Task: estimate the GGA-PBE result for the (11-20) hexagonal TiNbN₂ surface in P-6m2 (8.8 Å thick) (remark: doubtful: the run may have ended in a false, metastable or unconverged electronic or spin state).
Answer: specific surface energy 2.5 J m⁻²

Task: estimate the PBE+D3(BJ) result for a P dopant on a S site (next to 2 Pt and 1 Ta) in monoclinic TaPt₃S₂Se₆ in Pm (1 in every 6 substituted) (remark: doubtful).
Answer: ΔE_sub 0.7 eV

Q: What does GGA-PBE give for the (11-20) trigonal GeSi₅ surface in P3m1 (5.8 Å slab, dangling bonds saturated with H)?
A: The electron affinity is 3.3 eV.

In experiments on TiTe2 (1T-CdI2 type, P-3m1), the work function is 5.5 eV ((001) face, very-low-energy electron diffraction).
Q: What does DFT-LDA give for a 2D slab of rhombohedral TiTe₂ in R3m (N = 4 layers) (remark: doubtful)?
A: The electron work function is 5.4 eV.

Q: What does SevenNet-0+D3(BJ) (machine-learned potential) give for InI3O9 in P63?
A: The E_f is -0.8 eV atom⁻¹.

Q: What does DFT-LDA give for the (11-20) rhombohedral SnSiGe₂ surface in R3m (4.2 Å slab, dangling bonds saturated with H)?
A: The electron affinity is 3.3 eV.

Task: estimate the MACE-MPA-0 (machine-learned potential) result for the (001) pyrite-type PdSe₂ surface (15.8 Å thick).
Answer: specific surface energy 0.2 J m⁻²

Task: estimate the LDA (VWN) result for cubic Co₃NiH₄ in Pm-3m.
Answer: near-Fermi-level density of states (DOS, window half-width ≈ 0.4 eV) 0.834 states/eV per atom, DOS spin polarization near EF -58.19 % and maximum spin magnetic moment on a single atom 0.999 μB

Task: estimate the GGA-PBE result for a 2D slab of Al₄Ga₂Te₃Se₃ (remark: doubtful: the cell and its end members may not have kept one structure).
Answer: alloy formation energy referenced to the corresponding Al₂TeSe and Ga₂TeSe sheets -10.54 meV per atom

Task: estimate the GGA-PBEsol result for a neutral As-on-P antisite (next to 4 Al) in rhombohedral InAl₄P₃As₂ in R3m (40-atom supercell).
Answer: calculated highest occupied to lowest unoccupied eigenvalue gap 1.120 eV

Q: What does rVV10 give for SnGe3S2Se2 in Pm?
A: The avg. interlayer spacing is 5.577 Å.

Q: What does GGA-PBE give for a Nb dopant on a Ta site (site 1 of 2) in monoclinic LaYTa₂O₈ in P2 (1 in every 4 substituted) (remark: doubtful: it includes the strain energy of another functional's geometry)?
A: The ΔE_sub is 0.6 eV.

Task: estimate the GGA-PBEsol result for orthorhombic Co₂Cu₂Al in Imm2.
Answer: net magnetization 0.5 μB per atom

Experiment gives Ba3Al2Si2 (Immm) a volume of 29.86 Å³/atom (diffraction).
Q: What does GGA-PBE give for Ba3Al2Si2 in Immm?
A: The V/N is 31 A^3/atom.

Task: estimate the PBE+D4 result for a neutral Cd monovacancy in trigonal SrCd₂As₂ in P-3m1 (+1.2% biaxial strain in the (0001) plane of the ordered structure, 30-atom supercell) (remark: doubtful: the moment doesn't fit the electron count, so bands are partly filled on this k-mesh).
Answer: M_tot per cell 0.546 μB and maximum spin magnetic moment on a single atom 0.108 μB

Q: What does GGA-PBE give for the (110) cubic NaTl surface in Pm-3m (16.3 Å thick)?
A: The near-Fermi-level density of states (DOS, window half-width ≈ 0.2 eV) is 0.538 states/eV per atom.